1. cadmium zinc iodide CdZnI₄, nanosheet: DFT-PBEsol valence band maximum below the vacuum level 6.14 eV
2. delta2-MoN, -4.5% [0001] uniaxial strain: DFT-PBE a 2.896 angstrom, length of lattice vector c 5.433 angstrom, calculated density 9.253 g/cm³, ⟨d_NN⟩ 2.154 angstrom, min. N–1NN distance 2.154 angstrom, longest N–neighbour distance in the first coordination sphere 2.154 angstrom; vs experiment: unstrained MoN (hexagonal): density 9.2 g/cm³ (298 K)
3. Ge₉Si (space group R3m, no. 160), (0001) biaxial strain, ε = -1%: PBE0 (remark: doubtful: the k-mesh, or the interpolation on it, may be too coarse) calculated E_g 1.44 eV
4. Al₂Ga₂N₃Sb (space group Pm, no. 6): DFT-PBEsol average distance from the Sb site to its 4 nearest neighbors 2.778 angstrom
5. potassium mercury arsenide K₄HgAs₂ (space group R3̄m, no. 166): revPBE second-order elastic constant C33 42.09 GPa, second-order elastic constant C44 4.70 GPa, Poisson's ratio from the Hill-averaged bulk and shear moduli 0.317, v_L (polycrystal) 3.028 km s⁻¹, polycrystalline transverse sound velocity 1.568 km s⁻¹, Θ_D (elastic) 153.7 K
6. CdMgSTe (space group R3m, no. 160): DFT-PBE (remark: without LO-TO splitting) highest-frequency Γ mode without LO–TO splitting 256 cm⁻¹
7. Hf3V2Al3 (space group P63/mcm): MACE-MPA-0 (machine-learned potential) bulk modulus 127 GPa
8. intermetallic MnCoNi₄Al₄ (space group P4mm, no. 99): DFT-PBE ΔE_f -0.53 eV/atom
9. ScPb2NbO6 (space group Amm2), -4.5% biaxial strain in the (100) plane: MACE-MPA-0 (machine-learned potential) E_strain 33.76 meV atom⁻¹, mean in-plane stress σ_∥ (positive = tensile) -9.594 GPa
10. In2Ga3AlP6 (space group Cm): DFT-PBEsol mean atomic volume 21.8 Å^3/atom
11. Ga₂B₄N₅As (space group P3m1, no. 156), external pressure of 1.5 GPa: PBE+D3(BJ) calculated E_g 0.00 eV
12. scandium nitride ScN (space group Fm3̄m, no. 225), lattice fixed to that of TiN: DFT (LDA) bulk modulus 451 GPa; vs experiment: ScN (Fm-3m): bulk modulus 221 GPa (powder, synchrotron XRD in a diamond anvil cell to 53.9 GPa)
13. strontium zirconium iron oxide Sr₂ZrFeO₆ (space group Fm3̄m, no. 225), -1.6% [110] uniaxial strain: DFT-PBE net magnetic moment μ 0.20 μ_B/atom
14. hexagonal close-packed Y, external pressure of 3 GPa: PET-MAD-S 1.6 (machine-learned potential) mean atomic volume 31.1 Å^3/atom; vs experiment: Y (P63/mmc) at ambient pressure: volume 33.79 Å³/atom (diffraction)
15. ScGaAl2N4 (space group P-42m), +1.6% biaxial strain in the (001) plane: B3LYP calculated E_g 4.73 eV
16. In₈Te₃Se₃S₂ (space group Pm, no. 6): r2SCAN+D3(BJ) a 7.080 angstrom, b 4.103 angstrom, length of lattice vector c 17.16 angstrom, calculated density 5.337 g/cm³, ⟨d_NN⟩ 2.664 angstrom, cell angle beta (conventional cell) 90.68 °
17. AlGaNP (space group Pmm2, no. 25), (001) biaxial strain, ε = +1%: DFT-PBE (remark: doubtful) density of states within about 0.2 eV of the Fermi energy 0.026 states/eV per atom
18. CuCoGeSi (space group Pmc2₁, no. 26): r2SCAN+rVV10 density of states within about 0.2 eV of the Fermi energy 0.292 states/eV per atom
19. Zn₅S₃Se₂ (space group I4̄m2, no. 119): DFT-PBEsol ΔE_f -0.75 eV/atom
20. Cs2Sn2Br3I3 (space group Cmmm), -0.5% uniaxial strain along [100]: DFT-PBEsol longest Cs–neighbour distance in the first coordination sphere 4.904 angstrom, mean transverse normal strain 0.060 %
21. In2GaAlS6 (space group R3): DFT-PBE hole effective mass (harmonic mean over directions) 0.695 m_0
22. V₃RbO₆F (space group R3̄, no. 148): DFT-r2SCAN largest single-site spin moment (m_max) 1.110 Bohr magnetons
23. ruthenium cobalt nickel silicide RuCoNiSi₆ (space group P3m1, no. 156): DFT-PBEsol density of states within about 0.2 eV of the Fermi energy 0.364 states/eV per atom
24. Ge₂SeTe (space group P2₁/m, no. 11): DFT (LDA) mean atomic volume 23.9 Å^3/atom
25. InVO4 (space group Cmcm): DFT-PBE calculated direct band gap 3.257 eV
26. Rb2LiNiF6 (space group Fm-3m): PBE+U largest single-site spin moment (m_max) 2.320 Bohr magnetons
27. barium chloride BaCl₂ (space group Fm3̄m, no. 225), lattice fixed to that of SrCl₂: GW (G0W0@PBE) calculated E_g 8.00 eV
28. TiPSe₃, nanosheet: MACE-MPA-0 (machine-learned potential) ΔE_f -0.57 eV/atom
29. Ba2ZrGeO6 (space group Fm-3m): HSE06@PBE calculated E_g 5.76 eV
30. Sc₂SiGeO₇ (space group Cm, no. 8): MACE-MPA-0+D3(BJ) (machine-learned potential) Voigt–Reuss–Hill shear modulus 58.99 GPa, Hill Young's modulus E_H 156.2 GPa, Poisson's ratio from the Hill-averaged bulk and shear moduli 0.324, v_L (polycrystal) 7.757 km s⁻¹, polycrystalline transverse sound velocity 3.958 km s⁻¹, Θ_D (elastic) 574.6 K
31. Os (space group P6₃/mmc, no. 194): vdW-DF-cx mean atomic volume 14.0 Å^3/atom; vs experiment: volume 13.99 Å³/atom (diffraction)
32. hafnium zirconium nitride Hf₃ZrN₄ (space group Pm3̄m, no. 221): DFT-PBE calculated density 11.99 g/cm³, ⟨d_NN⟩ 2.278 angstrom, a 4.555 angstrom, average distance from the Zr site to its 6 nearest neighbors 2.278 angstrom